| compound | space group | system | method | result | lab value |
|---|---|---|---|---|---|
| sodium superoxide | Cmce | - | r2SCAN | formation enthalpy -0.85 eV/atom | NaO2 (Fm-3m): formation enthalpy -260.2 kJ/mol (298 K) |
| Ba-In compound BaIn<sub>6</sub> | P4/nbm | (101)-oriented surface | r2SCAN | vacuum work function 3.59 eV | - |
| Y<sub>3</sub>TcO<sub>7</sub> (yttrium technetium oxide) | Amm2 | - | r2SCAN | D<sub>calc</sub> 5.58 g/cm³; signed distance to the hull of all other phases (positive above) 18 meV/atom; cohesive energy of the solid 6.69 eV/atom | - |
| SrB<sub>4</sub>O<sub>6</sub>F<sub>2</sub> | P-1 | - | HSE06 | computed energy band gap 7.77 eV | - |
| CuZn<sub>2</sub>AlS<sub>4</sub> (copper zinc aluminum sulfide) | I-42m | - | AFQMC on cohesion (against r2SCAN) | change in cohesive energy on going from DFT to auxiliary-field QMC 0.02 eV/atom | - |
| Sc<sub>4</sub>V<sub>2</sub>O<sub>9</sub> (scandium vanadium oxide) | P-3c1 | - | HSE06 | computed minimum direct band gap 2.95 eV; D<sub>calc</sub> 4.24 g/cm³; signed distance to the hull of all other phases (positive above) 48 meV/atom | - |
| V-Ru-Pt compound V<sub>2</sub>RuPt | Cmmm | - | PBEsol+DMFT at 600 K with a fixed double counting, paramagnetic | PM-state E<sub>gap</sub> (DMFT) 0.0 eV; mass enhancement m*/m from DFT+DMFT 1.27; linear specific-heat coefficient γ (DMFT, per f.u.) 8.1 mJ/(mol K²); DMFT instantaneous local magnetic moment 1.897 μB; long-time local moment from DMFT 0.28 μB | - |
| Cd<sub>4</sub>ZnO<sub>5</sub> (cadmium zinc oxide) | Cmc2<sub>1</sub> | - | HSE06 | computed minimum direct band gap 1.29 eV; D<sub>calc</sub> 6.47 g/cm³; signed distance to the hull of all other phases (positive above) 18 meV/atom | Cd0.8Zn0.2O (alloy, Fm-3m): optical gap 2.52 eV (film, Optical gap) |
| Sc-Ni-Ga compound Sc<sub>3</sub>Ni<sub>3</sub>Ga | Cmcm | (112)-oriented surface, spin-restricted | r2SCAN | surface formation energy 1.61 J m⁻² | - |
| Ti-Mo-Rh compound Ti<sub>3</sub>MoRh | Cmcm | - | r2SCAN | shear elastic modulus 75 GPa; Young's modulus 190 GPa | - |
| Fe-Cd compound Fe<sub>2</sub>Cd | Fd-3m | - | r2SCAN | magnetic moment per atom 1.78 μB/atom | - |
| rutile zinc difluoride | P4<sub>2</sub>/mnm | - | r2SCAN | compression modulus 117 GPa | bulk modulus 105 GPa |